Computed values

Compound	Space group	Case	Theory	Remark	Result	expt.
As2BrISr4	R-3m	-	DFT-LDA	-	formation enthalpy -1.68 eV atom⁻¹	-
AgC2SnTi4	P-6m2	-	mBEEF	-	N(E) within ~0.2 eV of E_F 0.573 states/eV per atom	-
Cd4HgSSe4	R3m	-	HSE06 hybrid DFT	without LO-TO splitting	highest phonon wavenumber at q = 0 (without LO–TO splitting) 274 cm⁻¹	-
AlAuTa	P63/mmc	-	HSE06 hybrid DFT	without LO-TO splitting	highest phonon wavenumber at q = 0 (without LO–TO splitting) 332 cm⁻¹	-
NaRbZnS2	P3m1	-	HSE06 hybrid DFT	doubtful	directionally averaged hole effective mass (harmonic mean) 1.409 m_e	-
MgN2Zr	I41/amd	-	DFT (PBEsol)	-	V/N 11.3 Å3/atom	-
Ga2La2O2SSe3	Pmc21	-	HSE06 hybrid DFT	-	formation enthalpy -1.98 eV atom⁻¹	-
stishovite (silica)	-	uniaxial [100] strain of -1%	r2SCAN meta-GGA	-	V/N 7.8 Å3/atom	unstrained SiO2 (P42/mnm): volume 7.75 Å³/atom (diffraction)
NiSn2	Fm-3m	-	DFT-LDA	-	V/N 19.2 Å3/atom	-
ZrSi2C3	P3m1	-	TASK	doubtful	electron effective mass 0.63 m_e	-
BaAlSiF	P4/nmm	-	DFT (PBEsol)	-	formation enthalpy -1.67 eV atom⁻¹	-
Ga5As2Sb3	R3m	-	MACE-MPA-0 (machine-learned potential)	-	formation enthalpy -0.21 eV atom⁻¹	-